Simulation summary

- L10 VIr, +1.8% [110]/[001] shear strain: PBEsol (remark: without LO-TO splitting) ω_max(Γ) 249 cm-1
- Cs2Al2P2S (C2/m): HSE12s+SOC (remark: without LO-TO splitting) ω_max(Γ) 443 cm-1
- orthorhombic Ti3MoIr2 (No. 65): PBEsol (remark: without LO-TO splitting) ω_max(Γ) 296 cm-1
- trigonal CsGaPH (No. 156): LDA (remark: without LO-TO splitting) ω_max(Γ) 1677 cm-1
- tetragonal Sr2ScAg3 (No. 123): PET-OMat-S (machine-learned potential) (remark: without LO-TO splitting) ω_max(Γ) 155 cm-1
- monoclinic MgPbSn2Te4 (No. 10), biaxially strained by +4.5% in the (001) plane, cell otherwise fixed: PET-MAD-S 1.6 (machine-learned potential) (remark: without LO-TO splitting) ω_max(Γ) 146 cm-1
- AgCuAl4 (R-3m): PBEsol (remark: without LO-TO splitting) ω_max(Γ) 287 cm-1
- L12 MnNi3 (No. 221), uniaxial strain ε = -1% along [001]: PET-OMat-S (machine-learned potential) (remark: without LO-TO splitting) ω_max(Γ) 290 cm-1
- monoclinic CaNi3ZnAl (No. 10): HSE06 (remark: without LO-TO splitting) ω_max(Γ) 352 cm-1
- tetragonal NiCuIn4 (No. 123), at the lattice parameters of NiAgIn4: r2SCAN (remark: without LO-TO splitting) ω_max(Γ) 163 cm-1
- monoclinic Sc2S3 (No. 12): PET-OMAD-S (machine-learned potential) (remark: without LO-TO splitting) ω_max(Γ) 350 cm-1
- Sc2Ni2Ge (Immm), +3% biaxial strain in the (010) plane, other dimensions held: HSE06 (remark: without LO-TO splitting) ω_max(Γ) 250 cm-1
- tetragonal W2MoPd (No. 123): HSE06 (remark: without LO-TO splitting) ω_max(Γ) 254 cm-1
- tetragonal BaLuO2Cl (No. 99): r2SCAN (remark: without LO-TO splitting) ω_max(Γ) 458 cm-1
- InAl4N5 (R3m): PET-OMat-S (machine-learned potential) (remark: without LO-TO splitting) ω_max(Γ) 834 cm-1
- Pt2HfGe2 (I4/mmm): PBEsol (remark: without LO-TO splitting) ω_max(Γ) 338 cm-1
- Sc4Au3In (R-3m), at 3 GPa: PBEsol (remark: without LO-TO splitting) ω_max(Γ) 232 cm-1
- hexagonal SiGe (No. 186), (10-10) in-plane biaxial strain of +0.5%: LDA (remark: without LO-TO splitting) ω_max(Γ) 412 cm-1; vs measured: Si0.5Ge0.5 (diamond-type random alloy, Fd-3m): highest zone-centre phonon = 490 cm⁻¹ (film, 300 K, Raman scattering)
- trigonal Be5CdTe6 (No. 157): PET-OMAD-S (machine-learned potential) (remark: without LO-TO splitting) ω_max(Γ) 481 cm-1
- monoclinic Sr2TiZrO6 (No. 12): rigid-ion Morse (force field) (remark: without LO-TO splitting) ω_max(Γ) 914 cm-1
- CsRb2Au3P2 (R-3m): PET-OMAD-S+D3(BJ) (machine-learned potential) (remark: without LO-TO splitting) ω_max(Γ) 352 cm-1
- tetragonal Na2CsNbO4 (No. 121): GAM (remark: without LO-TO splitting) ω_max(Γ) 768 cm-1
- cubic Nb3Rh (No. 223), uniaxial strain ε = -0.5% along [110]: HSE06 (remark: without LO-TO splitting) ω_max(Γ) 328 cm-1
- tetragonal CaAuZn3 (No. 107): PBEsol (remark: without LO-TO splitting) ω_max(Γ) 203 cm-1